{"compound": "trigonal CuNi2", "space_group": "P-3m1, no. 164", "system": "-1.5% biaxial strain in the (0001) plane", "method": "PBEsol", "net magnetic moment [μB/atom]": 0.29}
{"compound": "BiCrS4", "system": "isolated sheet", "method": "r2SCAN", "net magnetic moment [μB/atom]": 0.41}
{"compound": "rhombohedral AlCu5Co2", "space_group": "R-3m, no. 166", "method": "SOGGA", "net magnetic moment [μB/atom]": 0.38}
{"compound": "trigonal Al4Cu5Ru", "space_group": "P3m1, no. 156", "method": "HISS", "net magnetic moment [μB/atom]": 0.14}
{"compound": "hexagonal ZnNi6Mn", "space_group": "P-6m2, no. 187", "system": "-2.4% uniaxial strain along [1-100]", "method": "PBEsol", "net magnetic moment [μB/atom]": 0.69}
{"compound": "monoclinic Ni5Fe5Co2", "space_group": "C2/m, no. 12", "method": "r2SCAN+rVV10", "net magnetic moment [μB/atom]": 1.79}
{"compound": "spinel Ni2GeO4", "system": "+3% uniaxial strain along [110], other dimensions held", "method": "PBEsol+U", "net magnetic moment [μB/atom]": 0.57}
{"compound": "AgFe2GaTe4", "space_group": "C2", "method": "PBEsol", "net magnetic moment [μB/atom]": 0.82}
{"compound": "Sr3Mo2Se7", "space_group": "I4/mmm", "method": "LDA", "net magnetic moment [μB/atom]": 0.20}
{"compound": "tetragonal Ga4Ti2Er", "space_group": "I4/mmm, no. 139", "method": "PBEsol", "net magnetic moment [μB/atom]": 0.37, "lab value": "saturation moment per atom 1.286 μB (magnetisation)"}
{"compound": "orthorhombic Pt3CoSc4", "space_group": "Pmm2, no. 25", "method": "PBEsol", "net magnetic moment [μB/atom]": 0.02}
{"compound": "orthorhombic NiCo3Mn4", "space_group": "Amm2, no. 38", "system": "on the lattice of Ti4Co3Ni", "method": "HSE12s", "net magnetic moment [μB/atom]": 2.76}
{"compound": "PuAl3", "space_group": "Pm-3m", "method": "SCAN+rVV10", "remark": "not the ground state", "net magnetic moment [μB/atom]": 1.39}
{"compound": "Cu5O8", "space_group": "F-43m", "method": "r2SCAN", "remark": "doubtful", "net magnetic moment [μB/atom]": 0.38}
{"compound": "CsTmS2", "space_group": "R-3m", "system": "+2% biaxial strain in the (0001) plane, other dimensions held", "method": "LDA (VWN)", "net magnetic moment [μB/atom]": 0.50}
{"compound": "tetragonal NiPt2Co2Fe5", "space_group": "P4mm, no. 99", "system": "+2.4% biaxial strain in the (100) plane", "method": "r2SCAN", "net magnetic moment [μB/atom]": 2.00}
{"compound": "monoclinic CrPS3", "space_group": "C2/m, no. 12", "system": "on the lattice of CrPSe3", "method": "r2SCAN", "net magnetic moment [μB/atom]": 0.43}
{"compound": "orthorhombic MnIr5Nb2", "space_group": "Amm2, no. 38", "method": "r2SCAN", "net magnetic moment [μB/atom]": 0.41}
{"compound": "orthorhombic Al5Cr2V2", "space_group": "Immm, no. 71", "system": "-1% biaxial strain in the (001) plane", "method": "r2SCAN", "net magnetic moment [μB/atom]": 0.20}
{"compound": "tetragonal CrTi4N5", "space_group": "I4/mmm, no. 139", "method": "r2SCAN", "net magnetic moment [μB/atom]": 0.24}
{"compound": "tetragonal GaPu", "space_group": "I4/mmm, no. 139", "method": "PBEsol+D3(BJ)-ATM", "remark": "doubtful: it relaxed to a cell whose proportions differ from the given one's by over 8%", "net magnetic moment [μB/atom]": 2.53}
{"compound": "orthorhombic CoCdF5", "space_group": "Immm, no. 71", "system": "spins alternating (001) planes", "method": "PBEsol", "net magnetic moment [μB/atom]": 0.00}
{"compound": "triclinic C8H28F6N2O4V2", "space_group": "P-1, no. 2", "system": "at 1 GPa", "method": "LDA", "net magnetic moment [μB/atom]": 0.04}
{"compound": "orthorhombic CrZrP", "space_group": "Pnma, no. 62", "method": "r2SCAN", "net magnetic moment [μB/atom]": 0.00}
{"compound": "tetragonal Ni2MnAs", "space_group": "P4/mmm, no. 123", "method": "MS-B86bl", "net magnetic moment [μB/atom]": 0.05}
{"compound": "tetragonal RuHf3Ba4O12", "space_group": "P4/mmm, no. 123", "method": "BEEF-vdW", "net magnetic moment [μB/atom]": 0.11}
{"compound": "tetragonal In5Fe", "space_group": "I4/mcm, no. 140", "method": "HSE06", "net magnetic moment [μB/atom]": 0.47}
{"compound": "trigonal Mn3Mg3Se2Te4", "space_group": "P3m1, no. 156", "method": "HSE06", "net magnetic moment [μB/atom]": 1.25}
{"compound": "tetragonal Co2CrGe", "space_group": "P4/mmm, no. 123", "system": "at 6 GPa", "method": "r2SCAN", "net magnetic moment [μB/atom]": 1.00}
{"compound": "FeRhPdGa", "space_group": "F-43m", "method": "WC", "net magnetic moment [μB/atom]": 0.86}
{"compound": "tetragonal Cr2YGe2", "space_group": "I4/mmm, no. 139", "method": "PBEsol", "net magnetic moment [μB/atom]": 0.00}
{"compound": "trigonal NiCoCl6", "space_group": "P-31m, no. 162", "system": "+1% uniaxial strain along [0001]", "method": "r2SCAN+rVV10", "net magnetic moment [μB/atom]": 0.12}